Calculated properties

## hexagonal CuYP (P-6m2)
SevenNet-0 (machine-learned potential) results
bulk modulus: 78 GPa

## orthorhombic Ru2Ni2SrBaGe4 (C222)
MACE-MPA-0 (machine-learned potential) results
remark: without LO-TO splitting
highest optical phonon frequency at Γ: 241 cm⁻¹

## cubic BeTe (beryllium telluride) (F-43m), +2.4% biaxial strain in the (110) plane, other dimensions held
WC results
calculated electronic band gap: 1.82 eV
expt.: unstrained BeTe (F-43m): band gap = 2.8 eV (indirect)

## trigonal ScCaNaF6 (P3)
r2SCAN results
remark: doubtful
hole conductivity effective mass (directional harmonic mean): 4.652 m₀

## CaMgAgLa (F-43m)
PBEsol results
average volume per atom: 27.3 Å^3/atom

## Hf2SnSSe5 (P3m1)
r2SCAN+D3(BJ) results
calculated electronic band gap: 0.73 eV

## Ba2LaRuO6 (P-1), at 8 GPa
r2SCAN results
remark: not the ground state
average volume per atom: 14.9 Å^3/atom
expt.: Ba2LaRuO6 (P-1) at ambient pressure: volume = 15.59 Å³/atom (diffraction)

## hexagonal GaV4CdC2 (P-6m2)
N12 results
formation energy: -0.49 eV per atom

## trigonal ZnMgO2 (P3m1), +2% biaxial strain in the (0001) plane
rigid-ion Morse (force field) results
E_strain: 3.564 meV atom⁻¹
mean in-plane stress σ∥ (positive = tensile): 2.019 GPa

## orthorhombic Pd2NbZr7 (Amm2)
WC results
remark: doubtful: it includes the strain energy of another functional's geometry
excess enthalpy over a mechanical mixture of Fmmm Nb4Pd and Fmmm Zr4Pd: 11.77 meV atom⁻¹

## cubic KGaH4 (potassium tetrahydrogallate) (F-43m)
r2SCAN results
average volume per atom: 16.2 Å^3/atom
expt.: KGaH4 (Pnma): volume = 15.26 Å³/atom (diffraction)

## Y2HfNiCu2Al3 (Amm2)
r2SCAN+rVV10 results
average volume per atom: 17.6 Å^3/atom

## Zr4O (Pm-3m)
rev-vdW-DF2 results
formation energy: -1.21 eV per atom

## MgV2Rh3 (P4/mmm), on the lattice of MgTi2Rh3
HISS results
magnetization M: 0.61 μ_B/atom

## monoclinic Ga3AlSe4Te2 (Cm)
HSE06 results
⟨dNN⟩ (Al site, 4-fold coordination): 2.507 angstrom

## cubic InFe2Re (Fm-3m), on the lattice of MnFe2In
PBEsol results
magnetization M: 0.49 μ_B/atom

## orthorhombic AlInPSb (Pmm2), -3% biaxial strain in the (001) plane
PBEsol results
calculated electronic band gap: 0.16 eV

## BaPbI (R-3m), +2% uniaxial strain along [11-20]
MACE-MPA-0+D3(BJ) (machine-learned potential) results
E_strain: 1.013 meV atom⁻¹
uniaxial stress (tension positive): 0.383 GPa

## tetragonal Co2RuScC (P4/mmm), +2% biaxial strain in the (001) plane
HSE06 results
calculated electronic band gap: 0.00 eV

## cubic Ir4YSc (F-43m)
LDA results
remark: doubtful: it includes the strain energy of another functional's geometry
formation energy: -0.76 eV per atom

## monoclinic Sr3Ba3P3ICl2 (Cm)
PBEsol results
remark: doubtful
static dielectric constant ε0: 15.9

## hexagonal AlPdTi (P63/mmc), +2% biaxial strain in the (0001) plane, other dimensions held
OFR2 results
N(E) within ~0.2 eV of EF: 0.734 states/eV per atom
E_strain: 13.00 meV atom⁻¹
mean in-plane stress σ∥ (positive = tensile): 6.914 GPa

## orthorhombic InCr2B2 (Cmmm), +1.5% uniaxial strain along [010]
r2SCAN results
lowest ω_opt(Γ) (< 0 if imaginary): 109.3 cm⁻¹

## ScInN2 (C2/m)
PBEsol results
remark: without LO-TO splitting
highest optical phonon frequency at Γ: 584 cm⁻¹